First-principles data

B2 NiMn(110) slab in Pm-3m, no. 221, d_slab = 12.2 Å / revPBE / work function 4.3 eV
corundum V2O3(0001) slab, d_slab = 4.7 Å / DFT (PBEsol) / mean distance to the nearest neighbour 1.818 Å / distance between the film's outermost nuclei 3.651 Å / shortest distance between two atoms 1.784 Å
Ga5PAs4 in R3m, (11-20) surface, 7.9 Å film / DFT (PBEsol) / ionization potential 5.0 eV
4H-Ge(0001) slab, H-passivated thin film, t = 6.7 Å / PW91 / electron affinity 4.2 eV
trigonal TiSSe in P3m1, no. 156 / PBE+D3(BJ) / density of states within about 0.4 eV of the Fermi level 0.289 states/eV per atom
cubic ZrPtGe(110) slab in F-43m, no. 216, d_slab = 4.3 Å / DFT (PBEsol) / electron affinity 4.0 eV
face-centered cubic Ni(110) slab, d_slab = 3.7 Å / DFT (PBE) / magnetic moment 0.8 μB/atom
orthorhombic Cd3ZnO4 in Pmmm, no. 47 / DFT (PBEsol) / theoretical band gap 0.0 eV [experiment: Cd3ZnO4 (alloy, Fm-3m): optical gap = 2.8 eV]
orthorhombic WMoS4 in Pmmn, no. 59, 2D slab, 3L / DFT-LDA / electron affinity 4.5 eV
monoclinic WSSe in Pm, no. 6, 2D slab, 3L / r2SCAN+D3(BJ)-ATM / cleavage energy 0.4 J/m2
GeSe, sheet / hybrid DFT (HSE06) / theoretical widest gap near the Fermi level 1.646 eV / theoretical gap between filled and empty levels 1.646 eV
orthorhombic ZrTiSi2(100) slab in Pmn21, no. 31, d_slab = 5.6 Å / DFT (PBE) / work function 3.9 eV
ferroselite (FeSe2), (010) surface, d_slab = 14.5 Å / HSEsol (remark: doubtful) / ionization potential 5.5 eV
orthorhombic Al5P3As2(100) slab in Imm2, no. 44, d_slab = 3.9 Å / PBE+D3(BJ) / theoretical band gap 2.2 eV
hexagonal HfZrMn4 in P63mc, no. 186 / SevenNet-0 (machine-learned potential) / volume 14 Å³/atom
orthorhombic BiIr2NbS8 in Pmn21, no. 31 / MACE-MPA-0 (machine-learned potential) (remark: doubtful: it includes the strain energy of another functional's geometry) / formation energy -0.4 eV/atom
Nb2O5, neutral Nb vacancy (5-fold site) in a sheet, supercell size: 28 atoms, chemical potential limit: O-rich / DFT (PBEsol) / formation energy 4.6 eV
orthorhombic PdSeS in Pca21, no. 29, neutral Se on the Pd site, 24-atom host supercell / DFT (PBE) / theoretical gap between filled and empty levels 0.000 eV
monoclinic Hf2Se3S3 in Pm, no. 6 / PBE+D3(BJ) / mean spacing of the layers 9.033 Å
In2TeSe in Cm / PBE+D3(BJ) / theoretical band gap 0.2 eV
Sn2GeSi in P3m1, Bi substituting for Sn (next to 4 Ge), 1 in 16 / DFT (PBEsol) / density of states within about 0.4 eV of the Fermi level 0.206 states/eV per atom
rhombohedral NaLi6Sc(10-10) slab in R-3m, no. 166, d_slab = 5.8 Å / DFT (PBEsol) / mean distance to the nearest neighbour 2.929 Å / distance between the film's outermost nuclei 5.825 Å / shortest distance between two atoms 2.758 Å
hexagonal TaGe2(0001) slab in P6222, no. 180, d_slab = 11.2 Å / DFT (PBEsol) / work function 4.4 eV
trigonal EuCd2As2 in P-3m1, no. 164 / DFT (r2SCAN) (remark: doubtful: it includes the strain energy of another functional's geometry) / formation energy -0.8 eV/atom
monoclinic CaCdF4 in C2/m, no. 12 / DFT (PBEsol) / volume 13 Å³/atom
cubic Nb(001) slab in Im-3m, no. 229, d_slab = 16.5 Å / PET-MAD-S 1.6 (machine-learned potential) / surface energy 2.5 J/m2 [experiment: Nb (Im-3m): mean surface energy = 2.1 J/m² (high temperature, printed temperature unit doubtful)]
tetragonal IrPd2NiGe2(100) slab in P4/nmm, no. 129, d_slab = 7.4 Å / DFT (r2SCAN) (remark: doubtful: it includes the strain energy of another functional's geometry) / surface energy 1.5 J/m2
AuSn4, slab cut parallel to the (001) plane, approx. thickness 10 Å, Sb instead of the outermost Sn / DFT (PBE) / work function 4.2 eV
rhombohedral K4ZnPAs(11-20) slab in R3m, no. 160, d_slab = 11.3 Å / DFT (PBEsol) / ionization potential 2.8 eV
tetragonal Ca3Hg2(100) slab in P4/mbm, no. 127, d_slab = 8.4 Å / DFT (PBEsol) / surface energy 0.7 J/m2
vulcanite (CuTe) in Pmmn, sheet, 1 layer / PBE+D3(BJ) / formation energy 0.1 eV/atom
zinc-blende InSb(110) slab, d_slab = 4.6 Å / DFT (PBEsol) / ionization potential 4.8 eV [experiment: ionisation energy = 4.77 eV (single crystal, (110) face, 300 K, p-type, 5e14 cm-3, photoelectric emission)]